Calculated properties

## gadolinium oxide (P6₃/mmc, hexagonal)
LC-ωPBE results
computed band gap: 9.4 eV
measured: Gd2O3 (Ia-3): band gap = 5.2 eV

## Ge1 Si1 Ti3 (Cmcm, orthorhombic)
optB88-vdW results
density of states within about 0.2 eV of the Fermi level: 0.891 states/eV per atom

## BaGeAs2O8 (C2/m)
PBEsol results
median energy of the optical transitions: 9.476 eV

## Ca1 N2 O8 Zr1 (P3̄, trigonal)
HSE12 results
remark: doubtful
electron effective mass: 4.11 m_e

## Cr5 N6 Sc1 (C2/m, monoclinic), external pressure of 4 GPa
BEEF-vdW results
density of states within about 0.4 eV of the Fermi level: 0.612 states/eV per atom
spin polarisation near the Fermi level: 66.76 %
largest spin moment on one atom: 2.608 μB

## dicobalt boride (I4/mcm, tetragonal), external pressure of 2.5 GPa
HSE06 results
volume: 9 Å³/atom
measured: Co2B (I4/mcm) at ambient pressure: volume = 8.85 Å³/atom (diffraction)

## TaMo2Se4Te2 (P3m1)
SCAN+rVV10 results
formation energy: -0.5 eV/atom

## Lu6 O6 S2 Se1 (P3̄1m, trigonal)
PBEsol results
bulk modulus: 133 GPa